First-principles data

compound	space group	system	functional	computed minimum direct band gap [eV]	experimental value
B₂PSb	#160	+1.5% equibiaxial strain in (112̄0)	r2SCAN50	4.187	-
Ba₃Lu₄O₉	#148	-	DD-r2SCANH	6.020	Ba3Lu4O9 (R3): band gap 5.64 eV (powder, diffuse reflectance)